Computed values

perovskite NdNiO3 (121) surface (Pnma) / RPBE / E_ads(O) from RPBE: 2.318 eV / energy of adsorption of OOH (GGA-RPBE): 3.56 eV / difference in adsorption energy (O minus OOH) calculated with the RPBE functional: -1.24 eV
UFeGa (11-21) surface (P-62m) / DFT-r2SCAN / specific surface energy: 1.40 J m⁻²
TiIrSi (111) surface (Pnma) / DFT-r2SCAN / specific surface energy: 2.39 J m⁻²
Nb2W5 (R-3m) / DFT-r2SCAN / compression modulus: 275 GPa
In31RuTe16S32 (Cm) / r²SCAN+rVV10 / elastic shear modulus: 13 GPa / tensile modulus: 32 GPa
SrSmAlO4 (I4mm) / r²SCAN+rVV10 (remark: 4f moments left out) / total magnetic moment per atom: 0.00 μB/atom
SiTe (R3m) / DFT-r2SCAN / ΔHf: 0.26 eV/atom
defect chalcopyrite ZnAl2Se4 / r²SCANh / calculated bandgap: 3.46 eV; vs observed: band gap = 3.52 eV (13 K, optical energy gap)
U2O2Se (P-3m1) / DFT-r2SCAN / max. atomic moment: 2.13 Bohr magnetons / magnetization: 0.00 T / absolute value of the spin polarization at EF: 0.00 % / energy of the lowest non-ferromagnetic order relative to the ferromagnetic state: -215 meV per magnetic atom
YTa3O9 (P21) / DFT-r2SCAN / ΔHf: -3.31 eV/atom
B1 TiC / DFT-r2SCAN / calculated density: 4.91 g/cc / cohesive energy of the solid: 7.13 eV/atom / DOS at EF: 0.124 per eV per atom; vs observed: density = 4.93 g/cm³ (fcc), cohesive energy = 328 kcal/mol
ordered W0.4Mo0.6 (112) surface (I4/mmm) / DFT-r2SCAN / specific surface energy: 3.47 J m⁻²